vdW-DF-C09 predicts that LiCaBi in No. 62 has a calculated direct band gap of 0.569 eV.

HISS predicts that the (010) surface of Cs2PdSb2 in Cmcm (15.1 Å film) (remark: doubtful: the k-points may have missed a band edge, or a crossing of bands) has a calculated direct band gap of 1.732 eV.

rSCAN predicts that SrH4N2 in No. 141 has a calculated direct band gap of 2.871 eV.

HSE06 predicts that FePb2C6N6 in No. 147 has a calculated direct band gap of 4.766 eV.

HSE06 predicts that Ca3VN3 (001) in No. 63 (7.5 Å thick film) has a calculated direct band gap of 0.705 eV.

HSE06 gives In2GaAlTe4 in No. 121 a calculated direct band gap of 0.288 eV.

HSE06+D3 predicts that a 2D sheet of HfSn3S4Se4 in No. 8 (1-layer) has a calculated direct band gap of 1.345 eV.

HSEsol predicts that K2Pd3Te4 (001) in No. 69 (13.5 Å thick film) has a calculated direct band gap of 1.232 eV.

HSE06 predicts that AgZn2AlSe4 (100) in No. 121 (8.6 Å thick film) has a calculated direct band gap of 2.263 eV.

Experimentally, PbCl2 (Pnma) has a band gap of 4.88 eV (orthorhombic, 298 K). HSE06 predicts that cotunnite (PbCl2) in No. 62 has a calculated direct band gap of 4.069 eV.

As measured, WSSe (alloy, P63/mmc) has an optical gap of 1.77 eV (1 layer, micro-photoluminescence peak). r²SCAN+D3(BJ) gives WSSe in No. 58 a calculated direct band gap of 1.524 eV.

LDA gives ZnAlNO (100) in No. 29 (11.0 Å thick film) a calculated direct band gap of 1.792 eV.